DFT results

Q: What does PBE give for NaYZr2O6 (space group Amm2)?
A: The volume is 14 Å³ per atom.

Task: estimate the PBEsol result for the Fe-Co-Pd-Ni compound FeCo3PdNi3 (space group P-4m2) (+1.2% uniaxial deformation along [001]).
Answer: volume 11 Å³ per atom

Q: What does vdW-DF2 give for Zr4C3N (space group R-3m) (-1.5% biaxial strain in the (0001) plane)?
A: The volume is 13 Å³ per atom.

Task: estimate the PBEsol result for tungstic oxide (WO3) (space group Pm-3m).
Answer: volume 14 Å³ per atom
In the lab, WO3 (P21/c) shows a volume of 13.24 Å³/atom (diffraction).

Q: What does PBE+D4 give for InGaSeTe (space group R3m) (+1% biaxial strain in the (0001) plane)?
A: The volume is 30 Å³ per atom.

Task: estimate the PET-OMAD-S (machine-learned potential) result for TiW6 (space group Fmmm) (+2.4% biaxial strain in the (001) plane).
Answer: volume 16 Å³ per atom

Task: estimate the MACE-MPA-0 (machine-learned potential) result for rock-salt barium sulphide (space group Fm-3m).
Answer: volume 34 Å³ per atom
Measurements on it find a volume of 32.58 Å³/atom (diffraction).

Q: What does PBEsol give for GaAl3O6 (space group Cm) (-0.75% biaxial strain in the (001) plane)?
A: The volume is 10 Å³ per atom.

Q: What does PET-OMat-S (machine-learned potential) give for CoMnC2O6 (space group R-3) ((0001) biaxial strain, ε = -0.75%)?
A: The volume is 10 Å³ per atom.

Q: What does r2SCAN give for RbYOSe (space group Pmm2)?
A: The volume is 30 Å³ per atom.

Q: What does PBEsol give for ScTaIn2As2 (scandium tantalum indium arsenide) (space group F222) ((001) biaxial strain, ε = +2.25%)?
A: The volume is 20 Å³ per atom.

Q: What does SevenNet-l3i5 (machine-learned potential) give for Y2NClI2 (space group P-4m2)?
A: The volume is 26 Å³ per atom.